Compound	Space group	Method	Mean atomic volume [Å³ per atom]	observed
Sm3Ru2GaGe2	Cmcm, orthorhombic	r2SCAN meta-GGA	21.3	-
Ge4Te3Se	R3m	r²SCAN+rVV10	26.4	-
UCr4C4	I4/m, tetragonal	GGA-PBEsol	10.2	-
Mo6Cu3Zn2Al13	Pmmm, orthorhombic	r2SCAN meta-GGA	14.4	-
Cu2GaO4	I41/amd	r2SCAN meta-GGA	10.1	-
Ba3Mg4Ge4	Immm, orthorhombic	r²SCANh	26.4	-
Co2Fe3(BO3)5	C2/c	r²SCAN+U	8.9	-
Sr2N	R-3m, rhombohedral	r²SCAN+rVV10	29.3	-
DyRuSiB	P212121, orthorhombic	r2SCAN meta-GGA	14.7	-
Rb2PtTe2	Immm	r²SCAN+rVV10	34.5	-
TiRu4Si5	P4/mmm, tetragonal	r2SCAN meta-GGA	13.9	-
Hg6SiAs2S2F6	R3m, rhombohedral	r²SCAN+rVV10	19.6	-
CsCuMoO4	I-4, tetragonal	r²SCAN+U	20.7	-
Zn4PS2Br	Pmn21	r2SCAN meta-GGA	21.4	-
Sc4RuCl6	Pbam, orthorhombic	r²SCAN+rVV10	25.0	-
Sc3Zn2AlN	Fd-3m	GGA-PBEsol	15.3	-
Y4AlN3	P63/mmc, hexagonal	r²SCAN+rVV10	17.4	-
SiAs2O5	Pbcm, orthorhombic	HSEsol	16.1	-
MgGeS2	R-3m, rhombohedral	r2SCAN meta-GGA	19.0	-
Al2S3	R-3c, rhombohedral	HSE06+D3	16.5	-
Ti4Re3Pd	P4/mmm	r2SCAN meta-GGA	15.1	-
HgCdSi2As4	Pc, monoclinic	r2SCAN meta-GGA	24.1	-
Zr2Mo3C5	P-6m2, hexagonal	DFT-LDA	10.8	-
La12YSn2VO24	R-3	r2SCAN meta-GGA	17.2	-
CrCo2	P63/mmc	r2SCAN meta-GGA	10.8	-
CsLa3Ir3Si10	Pmmn, orthorhombic	r2SCAN meta-GGA	20.2	-
LiMgBN2	I-4m2, tetragonal	r²SCAN+rVV10	12.5	-
NaCaNd3GeS4	Cm, monoclinic	r2SCAN meta-GGA	24.9	-
SnH6C2P2O6	P63, hexagonal	r²SCAN+rVV10	12.3	-
K2Pb2O3	I213, cubic	r2SCAN meta-GGA	21.5	volume 21.31 Å³/atom (diffraction)
Y4BiS2	Cmcm, orthorhombic	r²SCAN+rVV10	25.0	-
Co2Se3	Pbcn, orthorhombic	optB88-vdW	16.4	-